Formula  Functional  Mean atomic volume [Å3/atom]  experiment
NiAs-type palladium antimonide  r2SCAN  20.6  volume 20.10 Å³/atom (diffraction)